Compound, Space group, Case, experiment, Method, Remark, Result
CaLa2PbO6, R-3, -, -, LDA, -, computed band gap 2.59 eV
SrCrF6, Fm-3m, -, -, r²SCAN, -, lattice constant a 8.462 Å; density 2.780 g/cm³; mean distance to the nearest neighbour 1.897 Å
Cd8S5Se2Te, P3m1, -, -, Stillinger-Weber (force field), -, volume 26.5 Å³/atom
Yb4SiSe3, Fmmm, -, -, HSE06, -, density of states within about 0.4 eV of the Fermi level 0.731 states/eV per atom
NaBa2O6Br, Fm-3m, -, -, PBEsol, -, shear modulus (Hill average) 52.22 GPa; Young's modulus (Hill average) 131.4 GPa; elastic constant C11 163.1 GPa; elastic constant C12 54.05 GPa; elastic constant C44 50.74 GPa
L12 PtNi3, Pm-3m, -1.5% uniaxial strain along [110], -, PBEsol+DMFT, -, computed band gap 0.00 eV
IrSnSe4, P2/m, -, -, HSE06+D3(BJ), -, elastic Debye temperature 268.5 K
FeZn6, Fm-3m, "+3% biaxial strain in the (111) plane, other dimensions held", -, EV93, -, net magnetic moment 0.19 μB/atom
Cd2Zn3STe4, R3m, -, -, PBEsol, -, elastic constant C44 16.62 GPa; Poisson's ratio (Hill average) 0.332; longitudinal speed of sound in a polycrystal 3.594 km/s; transverse speed of sound in a polycrystal 1.801 km/s; elastic Debye temperature 196.8 K
Mo5Al2C2N, R-3m, at p = 15 GPa, -, WC, -, computed band gap 0.00 eV
C14H14Cl2HgN2O, P-1, -, "volume 11.55 Å³/atom (293 K, diffraction)", rVV10, -, volume 10.9 Å³/atom
BaCdZnBi2, Cmc21, -, -, MACE-MPA-0 (machine-learned potential), -, lowest optical phonon at the zone centre (negative if imaginary) 30.37 cm⁻¹
C14H10N4S4, C2/m, -, -, rVV10, -, volume 11.1 Å³/atom
Na3RhO4, I4/mmm, -, -, PBEsol, -, net magnetic moment 0.25 μB/atom
Mg4S2SeTe, P3m1, under biaxial strain of -2% in the (0001) plane, -, PBEsol, doubtful, mean electronic relative permittivity 4.796; long-wavelength refractive index (mean over directions) 2.190
BaSrLi2P2, P-3m1, -, -, LDA, -, elastic Debye temperature 368.6 K